formula, symmetry, system, functional, result, measured
paramelaconite (Cu₄O₃), -, single point on the r2SCAN geometry, PBE0, theoretical Eg (direct) 3.26 eV, "Cu4O3 (paramelaconite, I41/amd): smallest direct gap 1.37 eV (film, 300 K, UV-Vis-NIR transmission and reflectance)"
cubic BaLiF₃, #221, -, r²SCANh, volume 12.6 Å³/atom, -
orthorhombic FeBaF₄, #36, -, DFT-PBEsol, theoretical Eg (direct) 0.36 eV, -
InI, Cmcm, -, r²SCANh, ε_inf 7.73, electronic permittivity 7.7
orthorhombic BaBr₂, -, -, SCAN, formation enthalpy -2.52 eV atom⁻¹, "formation enthalpy -757.8 kJ/mol (298.15 K, evaluated thermochemical table)"
rock-salt EuO, -, -, BLYP, volume 17.0 Å³/atom, volume 17.01 Å³/atom (diffraction)
monoclinic ZrO₂, #14, -, B3LYP, theoretical Eg (direct) 5.65 eV, "smallest direct gap 5.3 eV (monoclinic, electron energy loss spectroscopy)"
alpha-VNaO₃, -, -, HSE06+D3, theoretical band-gap energy 5.00 eV, "band gap 3.1 eV (powder, 295 K, diffuse reflectance)"
hexagonal Ti₅Ge₃, #193, -, HSE06+D3, formation enthalpy -0.85 eV atom⁻¹, "formation enthalpy -558.4 kJ/mol (powder, 298 K, Knudsen effusion mass spectrometry)"
B19 PtTi, -, -, OFR2, spin contribution to the Ti magnetic moment 0.00 Bohr magnetons, -
CsPbI2Br, Pnma, -, BLYP, theoretical Eg (direct) 2.05 eV, -
inverse spinel TiFe₂O₄, #74, -, vdW-DF-cx, formation enthalpy -1.93 eV atom⁻¹, "TiFe2O4 (ulvöspinel, Fd-3m): formation enthalpy -1493.8 kJ/mol (298.15 K)"